Calculated properties

Formula  Symmetry  Case  lab value  Method  Remark  Result
CMn₂  #12  ↑↓↑↓ spin order  -  WC  -  density of states within about 0.4 eV of the Fermi energy 1.098 states/eV per atom; largest local magnetic moment (spin contribution) 1.589 Bohr magnetons
titanite-type CaGe₂O₅  #15  pressurized to 16 GPa  CaGe2O5 (phase not stated) at ambient pressure: density = 4.86 g/cm³  r2SCAN  -  lattice parameter a 6.254 Å; b-axis length 8.611 Å; c lattice constant 6.639 Å; density 5.292 g/cm³; avg. NN distance r_NN 1.808 Å; d_min(Ca–first shell) 2.251 Å
ScGe₂BiTe₅  #156  -1% isotropic strain within the (0001) plane  -  r²SCAN+rVV10  -  lattice parameter a 4.188 Å; c lattice constant 17.36 Å; density 6.531 g/cm³; avg. NN distance r_NN 2.931 Å; d_min(Bi–first shell) 3.003 Å; maximum first-shell bond length around bismuth 3.321 Å
La₃CuHfSe₇ (lanthanum copper hafnium selenide)  #173  -  -  r2SCAN  -  reciprocal of the direction-averaged inverse hole effective mass 1.114 mₑ
AsInO₃  #62  -  -  SevenNet-l3i5 (machine-learned potential)  -  bulk modulus K 100 GPa
Ti3Ru  Fm-3m  -  -  LDA  -  density of states within about 0.2 eV of the Fermi energy 1.697 states/eV per atom; mean Fermi velocity ⟨v_F⟩ 3.245 10⁵ m/s; largest local magnetic moment (spin contribution) 0.000 Bohr magnetons
Pd₂CoNiSb₈ (palladium cobalt nickel antimonide)  #2  -  -  PBEsol+DMFT  -  max. long-lived d moment (PM state) 0.082 Bohr magnetons; largest unscreened (instantaneous) d-shell local moment 1.343 Bohr magnetons; mass enhancement m*/m 1.078
W2AgTe4  P3m1  -  -  MACE-MPA-0 (machine-learned potential)  doubtful: it includes the strain energy of another functional's geometry  ΔE_f 0.03 eV per atom
Nb₇C₂N₅  #71  +2% isotropic strain within the (010) plane  -  r2SCAN  -  density of states within about 0.4 eV of the Fermi energy 0.412 states/eV per atom; total energy per atom referenced to zero strain 15.62 meV per atom; mean in-plane normal stress in the tension-positive convention 11.22 GPa
B₂SbAs  #8  -  -  HSE12s  -  theoretical bandgap 1.20 eV
CaSnZn2O4  P2/m  -  -  MS-B86bl  -  theoretical bandgap 0.30 eV
zinc telluride (ZnTe)  #194  pressurized to 6 GPa  ZnTe (phase not stated) at ambient pressure: band gap = 2.26 eV (300 K, direct; zincblende and wurtzite not distinguished)  vdW-DF-C09  -  theoretical bandgap 0.00 eV
NaLaTi2O6  P4/mmm  -  -  PBEsol  -  ΔE_f -3.17 eV per atom
Bi3Se4  R-3m  at 1.5 GPa  -  rev-vdW-DF2  -  theoretical bandgap 0.00 eV
Sn₃S₂Te₄  #156  +1.5% strain applied along the [112̄0] axis  -  rev-vdW-DF2  -  mean lateral strain ε_lat -0.836 %
intermetallic K₂Cd  #191  -  -  r²SCAN+SOC  -  ΔE_f 0.12 eV per atom
intermetallic TaNbCo₃Cu  #160  -  -  RPA@PBEsol  doubtful: it includes the strain energy of another functional's geometry  ΔE_f -0.04 eV per atom
potassium cyanide (KCN)  #9  pressurized to 2 GPa  -  HSE06+BSE  -  median optical excitation energy 10.00 eV
BaAu2F12  P-4m2  -  -  N12-SX  -  theoretical minimum direct band gap 4.260 eV
Ag5Al2  I4/mmm  at 2.5 GPa  -  OFR2  -  reflectivity R(λ = 589 nm) 66.23 %; refractive index at 589 nm 1.783; extinction coefficient κ (λ = 589 nm) 3.657; refractive index at 193 nm 1.075; extinction coefficient κ (λ = 193 nm) 1.323
In2AlGaSe6  P1  -  -  SevenNet-0 (machine-learned potential)  -  V/N 28.4 Å^3/atom
Cu2FeAlO4  P-3m1  +1% biaxial strain in the (10-10) plane  -  PET-OMat-S (machine-learned potential)  -  V/N 10.6 Å^3/atom
Sc4SiGeO10  I-4m2  -  -  r2SCAN  -  V/N 12.9 Å^3/atom
Co2AgCu  P4mm  -  -  LDA  -  ΔE_f 0.20 eV per atom
TaHfS₃Te  #156  -  -  rev-vdW-DF2  doubtful  density of states within about 0.2 eV of the Fermi energy 0.535 states/eV per atom
Ga₅In₂PSb₆  #160  +2.4% strain applied along the [0001] axis  -  N12  -  theoretical bandgap 0.00 eV
intermetallic Mn₄Fe₃Pd  #69  -  -  TM  -  density of states within about 0.2 eV of the Fermi energy 1.041 states/eV per atom; spin polarisation near the Fermi level 22.90 %; largest local magnetic moment (spin contribution) 2.766 Bohr magnetons
intermetallic Ir₃Ni₂  #139  -  -  PBEsol  -  theoretical bandgap 0.00 eV
Na₂FeC₅N₆H₄O₃  #58  -3% isotropic strain within the (001) plane  unstrained Na2FeC5N6H4O3 (Pnnm): optical gap = 2.45 eV (single crystal, along a, 100 K, polarized absorption)  DSH  -  theoretical bandgap 6.02 eV
Na₂SrCdSb₂ (sodium strontium cadmium antimonide)  #115  -  -  PET-OMAD-S (machine-learned potential)  -  bulk modulus K 23 GPa
GeSi4C5  Cm  -  -  HSE06@PBE  -  theoretical minimum direct band gap 2.941 eV
Ag4TeS5  I4/m  at 2.5 GPa  -  HSE06  -  theoretical bandgap 0.00 eV